First-principles data

With GGA-PBEsol, we obtain for Nb_Ti in TiVMo2O6 [R3] (1 in 4) (remark: doubtful: the cell isn't fully relaxed) a substitution energy of 0.99 eV.
With r²SCAN, we obtain for Zn_Cu (8-fold site) in Sr5Cu3 [Fmmm] (1 in 12) a lattice parameter a of 11.57 Å, a lattice constant b of 11.58 Å, a lattice parameter c of 15.90 Å, a mean distance between the dopant and its 8 nearest neighbours of 3.530 Å and an atomic volume change ΔΩ/Ω_0 of 0.805 %.
Calculations on S [C2/c] with r2SCAN+D3(BJ) yield a volume per atom of 24.5 A^3/atom. In the lab, S (C2/c) shows a volume of 24.55 Å³/atom (163 K, diffraction).
With HSE, we obtain for As_P in MgZnSi2P4 [I-4] (1 in 16) a theoretical maximum gap around the Fermi energy of 1.993 eV and a theoretical E_gap (HOMO-LUMO) of 1.993 eV.
With HSE, we obtain for the sodium bismuthide(0001) surface [P-3c1] (14.4 Å film) a theoretical smallest direct gap of 0.412 eV. In the lab, Na3Bi (6-layer polytype, P63/mmc) shows a band gap of 0.07 eV (film, 3 layers, 4.5 K, scanning tunnelling spectroscopy).
Calculations on Ge_In in Gd4RhIn [F-43m] (1 in 4) with r²SCAN yield a DOS near E_F (about ±0.4 eV) of 0.820 states/eV per atom, a near-E_F spin polarization of 14.04 %, a net magnetic moment of the simulation cell (spin only) of 120.3 Bohr magnetons and a maximum site-projected spin moment of 7.495 Bohr magnetons.
With MS1, we obtain for Vac_As⁰ (site 1 of 3) in Sr2MgCu3As4 [P-4m2] (40-atom cell, from the pure elements) (remark: doubtful: it includes the strain energy of another functional's geometry) an E_f of 0.94 eV.
With GGA-PBEsol, we obtain for Lu2VBiO8 [I-4] a maximum zone-centre vibrational frequency of the computational cell of 772.7 cm^-1.
With HSE, we obtain for the GdAg2(110) surface [I4/mmm] (13.0 Å film) a theoretical E_gap of 0.00 eV.
Calculations on Se_I in Cs2ScTlI6 [R-3] (1 in 18) with r²SCAN yield a theoretical maximum gap around the Fermi energy of 1.414 eV and a theoretical E_gap (HOMO-LUMO) of 0.726 eV.
With r²SCAN, we obtain for B4AlSbP2As2 [Imm2] a volumetric mass density of 4.466 g cm⁻³, a mean nearest-neighbour distance of 2.066 Å, a lattice parameter a of 3.298 Å, a lattice constant b of 18.62 Å, a lattice parameter c of 4.888 Å and a mean bond length at the P site for 2-fold coordination of 1.965 Å.
With MACE-MPA-0 (machine-learned potential), we obtain for a neutral Ba vacancy in Ba2CaRuO6 [I4/m] (30-atom cell, from the pure elements) (remark: not the ground state) an E_f of 6.88 eV.